Computed values

When MgScTe2I (I-4m2) is calculated with LDA (remark: doubtful: it includes the strain energy of another functional's geometry), the formation enthalpy is -0.92 eV per atom. We ran LDA on IrCoNiSi6 (Imm2) and found that its electronic density of states near the Fermi level (within about 0.2 eV) is 0.257 states/eV per atom. When ZnGeO3 (ilmenite type, high-pressure phase, R-3) is measured, a = 4.957, c = 13.86 Å. We ran PBEsol on ZnGeO3 ilmenite (at a pressure of 4.5 GPa) and found that its lattice parameter a is 4.954 Å, its lattice parameter c is 13.67 Å, its crystallographic density Dx is 6.376 g cm⁻³, its average nearest-neighbor distance ⟨dNN⟩ is 1.891 Å, its minimum distance from Ge to its nearest neighbors is 1.869 Å and its distance from Ge to its farthest first-shell neighbor is 1.934 Å. As measured, In (I4/mmm) has a C11 of 45.35 GPa (tetragonal, single crystal, 300 K, adiabatic), a C12 of 39.44 GPa (tetragonal), a C13 of 41.5 GPa (tetragonal, single crystal) and a C33 of 44.4 GPa (single crystal, 293 K). We ran r2SCAN+SOC on In (I4/mmm) and found that its electronic density of states near the Fermi level (within about 0.2 eV) is 0.430 states/eV per atom, its average Fermi velocity is 15.39 10⁵ m/s, its elastic stiffness constant C11 is 42.99 GPa, its elastic stiffness constant C12 is 39.70 GPa, its elastic stiffness constant C13 is 39.04 GPa and its elastic stiffness constant C33 is 48.29 GPa. When CrBr2 (C2/m) is calculated with r2SCAN+rVV10 (remark: not the ground state), the net magnetic moment μ is 1.33 μB per atom. We ran PBE on K2AuGaI6 (P4/mmm) and found that its mean atomic volume is 39.4 Å³/atom. When rock-salt GeS is calculated with MACE-MPA-0 (machine-learned potential), the polycrystalline longitudinal elastic wave velocity vl is 5.161 km s⁻¹, the transverse sound velocity vt of the polycrystalline aggregate is 2.743 km s⁻¹ and the Debye temperature from elastic constants is 334.5 K. We ran PBE+D3(BJ) on WReS2Se2 (P3m1) and found that its formation enthalpy is -0.49 eV per atom. We ran PET-OMAD-S (machine-learned potential) on a two-dimensional crystal of V2O5 (biaxial strain ε∥ = -0.75%) and found that its strain energy is 0.960 meV/atom and its mean in-plane stress (σxx + σyy)/2 (negative in compression) is -1.274 N/m. When In3Bi (Fm-3m) is calculated with r2SCAN (remark: doubtful), the average Fermi velocity is 9.930 10⁵ m/s. We ran r2SCAN on wurtzite GaP (P63mc) and found that its elastic stiffness constant C33 is 196.0 GPa and its elastic stiffness constant C44 is 48.53 GPa. When a sheet of HfZrSn2Se8 (+3% biaxial strain in its plane) is calculated with LDA (VWN) (remark: doubtful), the electronic density of states near the Fermi level (within about 0.2 eV) is 0.211 states/eV per atom. When ordered Ge0.9Si0.1 (I-4m2) (+2.4% (001) biaxial strain) is calculated with PET-OMat-S (machine-learned potential), the mean atomic volume is 24.2 Å³/atom. When Li2AgTl (Fm-3m) (constrained to the Li2AgSn lattice) is calculated with r2SCAN, the calculated band gap Eg is 0.00 eV. When PtGa2 (Fm-3m) is measured, the volume is 17.21 Å³/atom (diffraction). We ran PBEsol on fluorite-type PtGa2 and found that its mean atomic volume is 17.4 Å³/atom. When ordered Ge0.0625Si0.9375 (Amm2) (ε_biax = +1.5% in the (010) plane, all other strains zero) is calculated with optB88-vdW, the direction-averaged hole mass mh (harmonic mean) is 0.221 m_0. We ran PET-OMat-S (machine-learned potential) on ordered Mg0.5Zn0.5CrO4 (P2) (remark: without LO-TO splitting) and found that its highest optical phonon frequency at Γ is 822 cm-1. When simple cubic Se (at a pressure of 4.5 GPa) is calculated with WC, the electronic density of states near the Fermi level (within about 0.2 eV) is 0.448 states/eV per atom and the average Fermi velocity is 17.01 10⁵ m/s. When MgZn2O3 (C222) is calculated with PBE, the mean atomic volume is 12.3 Å³/atom. When TiSi2O6 (C2) (+1% (100) biaxial strain) is calculated with r2SCAN, the total (electronic + ionic) dielectric constant is 5.4. We ran PET-OMAD-S (machine-learned potential) on YScGa4N6 (Cm) (+1.6% (100) biaxial strain) and found that its mean atomic volume is 12.9 Å³/atom. When Ru2Pt (P63/mmc) is calculated with PBE, the electronic density of states near the Fermi level (within about 0.2 eV) is 1.147 states/eV per atom. When InP (F-43m) is measured, the band gap is 1.35 eV (300 K). When InP is calculated with GW (G0W0 from PBE), the calculated band gap Eg is 0.89 eV. When Cs2Te (P63/mmc) is calculated with PET-MAD-S 1.6 (machine-learned potential), the G_Hill is 6.87 GPa, the VRH Young's modulus is 17.92 GPa, the elastic stiffness constant C11 is 29.62 GPa, the elastic stiffness constant C12 is 20.41 GPa, the elastic stiffness constant C13 is 4.98 GPa and the elastic stiffness constant C33 is 23.63 GPa. In the lab, unstrained Cu3N (anti-ReO3, Pm-3m) shows an optical gap of 1.92 eV (UV-vis absorption). When cubic Cu3N (uniaxial strain ε = -1.2% along [001]) is calculated with HSE06, the calculated band gap Eg is 0.84 eV. When AgCuPdSn (F-43m) (constrained to the AgCuNiSn lattice) is calculated with PBEsol, the electronic density of states near the Fermi level (within about 0.2 eV) is 0.295 states/eV per atom and the average Fermi velocity is 11.13 10⁵ m/s. When PtCu2O4 (I41/a) is calculated with PET-MAD-S 1.6 (machine-learned potential), the bulk modulus K is 129 GPa. We ran LDA on YReFe2Si2 (Cmmm) (constrained to the YReRu2Si2 lattice) and found that its net magnetic moment μ is 0.44 μB per atom. In experiments on SrTiO3 (Pm-3m), the electron mass is 1.8 mₑ (roughly, a density-of-states mass, at light doping, below 9 K, from the electronic specific heat, on Nb-doped single crystals). When cubic SrTiO3 is calculated with optB88-vdW, the electron effective mass m* is 0.57 m_0. We ran PBEsol on MoFeP (Pnma) (+1% uniaxial strain along [001]) and found that its distance from P to its farthest first-shell neighbor is 2.572 Å and its average lateral strain is -0.276 %. We ran SCAN on SrAl2ZrO6 (P4/mmm) and found that its electron effective mass m* is 0.64 m_0. When HfWO5 (Pm) (+4.5% (100) biaxial strain) is calculated with WC (remark: doubtful), the electronic density of states near the Fermi level (within about 0.2 eV) is 0.109 states/eV per atom.